{"formula": "Si5Ge3C2", "sg": "Cm", "case": "at 12 GPa", "xc": "DFT (r2SCAN)", "average volume per atom [Å3/atom]": 15}
{"formula": "Al2Ni5Y", "sg": "I4/mmm", "xc": "DFT-PBEsol", "average volume per atom [Å3/atom]": 13}
{"formula": "X2-O5Sc2Si", "case": "(001) biaxial strain, ε = -0.75%", "xc": "DFT (r2SCAN)", "average volume per atom [Å3/atom]": 12}
{"formula": "HgS", "sg": "R3m", "xc": "HISS", "average volume per atom [Å3/atom]": 25, "expt.": "HgS (F-43m): volume 25.05 Å³/atom (diffraction)"}
{"formula": "Nb3In", "sg": "Pm-3n", "case": "+1.5% uniaxial strain along [110]", "xc": "DFT-PBEsol", "average volume per atom [Å3/atom]": 18, "expt.": "unstrained Nb3In (Pm-3n): volume 18.64 Å³/atom (diffraction)"}
{"formula": "Fe3Mo", "sg": "P6_3/mmc", "xc": "PET-OMat-S (machine-learned potential)", "average volume per atom [Å3/atom]": 12}
{"formula": "Ga5In2N5Sb2", "sg": "R3m", "xc": "SevenNet-0 (machine-learned potential)", "average volume per atom [Å3/atom]": 17}
{"formula": "PbHg4Te5", "sg": "I-4m2", "xc": "PET-OMat-S (machine-learned potential)", "average volume per atom [Å3/atom]": 39}
{"formula": "Fe4GaGeNi2", "sg": "P-4m2", "xc": "DFT (r2SCAN)", "average volume per atom [Å3/atom]": 12}
{"formula": "RhSb2", "sg": "P2_1/c", "case": "uniaxially strained by -2.4% along [100]", "xc": "DFT-PBEsol", "average volume per atom [Å3/atom]": 21, "expt.": "unstrained RhSb2 (P21/c): volume 21.58 Å³/atom (diffraction)"}
{"formula": "In2Ga3P5", "sg": "Cm", "xc": "DFT-PBEsol", "average volume per atom [Å3/atom]": 22}
{"formula": "Pb4Ge3Sn", "sg": "Cmm2", "case": "+3% biaxial strain in the (100) plane", "xc": "DFT-PBEsol", "average volume per atom [Å3/atom]": 33}
{"formula": "Co2GeMg2", "sg": "P4/mbm", "xc": "hybrid DFT (HSE06)", "remark": "doubtful", "average volume per atom [Å3/atom]": 16}
{"formula": "S3Sc2", "sg": "Fddd", "case": "uniaxially strained by -1.6% along [001]", "xc": "hybrid DFT (HSE06)", "average volume per atom [Å3/atom]": 21}
{"formula": "AgF6Na2Tl", "sg": "R3", "case": "under 5 GPa pressure", "xc": "DFT-PBEsol", "average volume per atom [Å3/atom]": 14}
{"formula": "CdCo2In2MgNi2", "sg": "P-4m2", "case": "under 8 GPa pressure", "xc": "DFT (r2SCAN)", "remark": "doubtful", "average volume per atom [Å3/atom]": 14}